[PBEsol] GeSSe in P3m1, two-dimensional (2D) nanosheet, 2 layers: calculated E_gap = 0.00 eV
[HSE06] MnWO4 in P2/c, (001) surface, 10.0 Å film: net spin moment = 0.83 Bohr magnetons per atom
[PBE] (110) thortveitite-type lutetium disilicate surface, 10.6 Å film: IP = 6.61 eV
[LAK] (010) K₂AgTaS₄ surface in Fddd, 6.8 Å film: calculated minimum direct band gap = 2.838 eV
[r2SCAN] InGa₂P₃ in P3m1, neutral H interstitial, 24-atom cell, from the pure elements: formation energy = 2.14 eV
[PBE] stishovite (silicon(IV) oxide), (110) slab, 8.9 Å film: conduction band minimum below the vacuum level = 4.21 eV [lab value: SiO2 (amorphous): electron affinity = 0.9 eV (300 K, approximate)]
[PBE] Pt₄NiSi₅ in P3m1, Pd atom occupying a Pt lattice site (site 2 of 4), 1 in 12: length of lattice vector a = 3.781 Å, lattice parameter c = 12.92 Å, mean dopant–neighbour distance over the 8 closest atoms = 2.586 Å, ΔV_atom/V_atom = -0.073 %
[PBE0@PBE] (112̄0) lithium borocarbide surface in P6₃/mmc, 6.9 Å film: calculated minimum direct band gap = 2.308 eV
[PET-OMat-S (machine-learned potential)] LiGaSSe in Pmn2₁: mean atomic volume = 22.3 Å^3/atom
[PET-OMAD-S (machine-learned potential)] molybdenum monophosphide in P3m1, As atom occupying a P lattice site, 1 in 18: substitution energy = 1.06 eV
[PBE] CdIn₃ in P6₃/mmc: length of lattice vector a = 6.702 Å, lattice parameter c = 5.415 Å, mass density = 7.203 g cm⁻³, mean nearest-neighbour distance = 3.320 Å, minimum interatomic distance = 3.320 Å
[PBE] TiTa₂Co₉ in P3m1 (remark: doubtful: it includes the strain energy of another functional's geometry): heat of formation = -0.13 eV atom⁻¹
[r²SCAN+rVV10] NaSr2LaTi4O12 in P-42m: mean atomic volume = 11.7 Å^3/atom
[PBE+D3(BJ)] beta-molybdenum(IV) telluride, two-dimensional (2D) nanosheet, 2 layers: mean nearest-neighbour distance = 2.725 Å, thickness between the outermost atoms = 10.72 Å, mean spacing of neighbouring layers = 6.627 Å
[PBE] wurtzite CdO in P63mc, neutral O interstitial, under -1% of biaxial strain in the (0001) plane, 36-atom cell, Cd-rich (remark: doubtful: it includes the strain energy of another functional's geometry): formation energy = 3.73 eV
[optB88-vdW] WMoSe4 in Pmmn, sheet, 1 layer: heat of formation = -0.52 eV atom⁻¹
[PBE] NiPt, (100)-oriented film, about 9 Å thick ({111} on the underlying cubic axes), with Ru for the outermost Pt: net spin moment = 0.68 Bohr magnetons per atom
[PBE] gallium monoarsenide in I4̄m2, neutral Ga vacancy, under -2% of biaxial strain in the (001) plane, 32-atom cell, As-rich (remark: doubtful): formation energy = 2.39 eV
[PBE0] 2H-SiC in P63mc, P substituting for C, 1 in 24: calculated largest eigenvalue gap in the neighborhood of the Fermi level = 3.031 eV, calculated energy of the lowest unoccupied state relative to the highest occupied state = 0.000 eV [lab value: undoped SiC (P63mc): band gap = 3.33 eV (optical)]
[PBE] GeCSi₈ in P1: heat of formation = 0.13 eV atom⁻¹
[PBE] ditantalum pentoxide, (010)-oriented film, about 13 Å thick, with S for the outermost O: mean nearest-neighbour distance = 2.057 Å, thickness between the outermost atoms = 13.11 Å, minimum distance d_min from a substitution site to any atom in the rest of the slab = 2.327 Å
[PBE] Hf₄AlN₃ in P6₃/mmc, neutral Hf-on-Al antisite defect, 48-atom cell: mean radial displacement of the defect's first coordination shell (positive outward) = 0.038 Å, maximum displacement of a host atom from its unrelaxed position = 0.084 Å
[PBEsol] TaNbC₂ in P4/mmm: length of lattice vector a = 3.143 Å, lattice parameter c = 4.447 Å
[PBEsol] (010) Ni₂GeSi surface in Pmc2₁, 5.8 Å film (remark: doubtful: it includes the strain energy of another functional's geometry): surface energy per unit area = 2.17 J m⁻²
[rev-vdW-DF2] Ge₂SSe in Pmc2₁, two-dimensional (2D) nanosheet, 2 layers: cleavage energy = 0.53 J m⁻²
[HSE06@PBE] HfZrO4 in P21/m: calculated largest eigenvalue gap in the neighborhood of the Fermi level = 6.237 eV, calculated energy of the lowest unoccupied state relative to the highest occupied state = 6.237 eV
[PBE] (112̄0) Sc₂Al surface in P6₃/mmc, 4.9 Å film: density of states within about 0.2 eV of the Fermi energy = 1.916 states/eV per atom
[PBEsol] delta-WN in P-6m2, P substituting for N, 1 in 18: density of states within about 0.4 eV of the Fermi energy = 0.489 states/eV per atom
[PBE] Mo₄Se₅S₃ in P1: calculated largest eigenvalue gap in the neighborhood of the Fermi level = 0.858 eV, calculated energy of the lowest unoccupied state relative to the highest occupied state = 0.858 eV
[PBE+D3(BJ)] HfZrSnSe6 in P3m1, Bi substituting for Se (site 6 of 6), 1 in 24 (remark: doubtful: the moment doesn't fit the electron count, so bands are partly filled on this k-mesh): total spin moment per cell = 0.713 Bohr magnetons, highest spin moment of any atom = 0.118 Bohr magnetons
[LDA] YScGaN3 in P3m1, Pb substituting for Ga, 1 in 4: calculated largest eigenvalue gap in the neighborhood of the Fermi level = 0.718 eV, calculated energy of the lowest unoccupied state relative to the highest occupied state = 0.000 eV
[MEAM (force field)] MnCo in Pm-3m: mean atomic volume = 11.4 Å^3/atom